Simulation summary

crystal; space group; system; functional; remark; result; expt.
cubic LiSr4B3N6; No. 229; neutral B vacancy, B-rich limit; DFT-r2SCAN; -; E_f 4.81 eV; -
monoclinic HfZr4O (331); No. 15; -; r²SCAN+rVV10; -; surface energy σ 2.12 J m-2; -
Ag2HgSnSe4; Pmn21; (230) surface; DFT-PBEsol; -; surface energy σ 0.23 J m-2; -
tetragonal SrMg8Ag4 (110); No. 139; -; DFT-r2SCAN; -; adsorption energy E_ads of H at the r2SCAN level -0.35 eV; -
orthorhombic HfVMo; No. 74; -; DFT-r2SCAN; -; net magnetic moment μ 0.00 μB per atom; -
tetragonal Ca2PdAg (102); No. 123; -; DFT-r2SCAN; -; work function Φ 2.78 eV; -
orthorhombic Ru3AuAl4; No. 47; -; DFT-r2SCAN; -; ΔEf -0.72 eV atom⁻¹; -
tetragonal Ga3AlP4; No. 121; interstitial Cl atom; the study of a defect (r²SCAN, against HSE06's band edges); -; "ΔHf of the defect at EF = E_VBM + Eg/2 in its most favorable growth limit 4.35 eV; interstitial formation energy at mid-gap (elemental reference) 2.47 eV"; -
ZrAgCd; P63/mmc; -; DFT-HSE06; -; computed E_gap 0.00 eV; -
monoclinic AgBiW2O8; No. 12; N-for-O substitution; r²SCAN, against HSE06's band edges; -; "depth of the deepest CTL from the closest band edge 1.02 eV; dopant acceptor ionization energy EA − EV 1.02 eV"; -
Sc3NiAl3Si2; P-62m; -; DFT-r2SCAN; -; "shear modulus G 85 GPa; modulus of elasticity 205 GPa"; -
monoclinic Sc4V23Ge24Sb; No. 5; -; DFT-r2SCAN; -; bulk modulus B0 135 GPa; -
V2Mo2C3; C2/m; dilute Nb solute; DFT-r2SCAN; -; "dissolution energy of niobium -0.95 eV; enthalpy of solution of Nb at saturation 0.13 eV; volume change per Nb solute atom 1.6 Å³"; -
rhombohedral Pd8Pt7OsF48; No. 148; -; r²SCAN0; the magnetic order is undecided; "maximum on-site magnetic moment 1.52 μ_B; volume magnetization μ0M 0.14 T; energetic preference for ferromagnetism over the lowest-lying alternative ordering -3 meV per magnetic atom"; -
triclinic AuMo7Se16; No. 1; -; r²SCAN+rVV10; -; bulk modulus B0 44 GPa; -
monoclinic Nb2BeSi; No. 11; -; DFT-r2SCAN; -; mean atomic volume 14.2 Å3/atom; -
hexagonal LuNi4B; No. 191; -; DFT-r2SCAN; -; "shear modulus G 87 GPa; modulus of elasticity 224 GPa"; -
tetragonal La2AlSb4 (110); No. 115; -; r²SCAN+rVV10; -; work function Φ 3.75 eV; -
monoclinic Tl3ErSe3; No. 11; -; DFT-r2SCAN; -; ΔEf -1.11 eV atom⁻¹; -
TaMnSi; P-62m; (131) surface; DFT-r2SCAN; -; ΔE_ads of undissociated H2 at the r²SCAN level -0.68 eV; -
zincblende SrO; -; -; r²SCAN+U; -; ΔEf -2.84 eV atom⁻¹; SrO (NaCl type, Fm-3m): formation enthalpy = -592 kJ/mol, or -3.068 eV/atom (298 K)
calcite-type ZnCO3; -; -; evGW0; -; computed E_gap 7.40 eV; -
cubic ZnBe3Se4; No. 215; Na-for-Zn substitution; r²SCAN, against HSE06's band edges; -; "EA − EV 0.73 eV; depth of the deepest CTL from the closest band edge 0.73 eV"; -
monoclinic Ca2Mn3O8; No. 12; transition: either; HSE06 fit to orders; -; θCW (HSE06, fit to magnetic configurations) -9 K; Curie-Weiss temperature = -150.5 K (by magnetic susceptibility, on a polycrystal)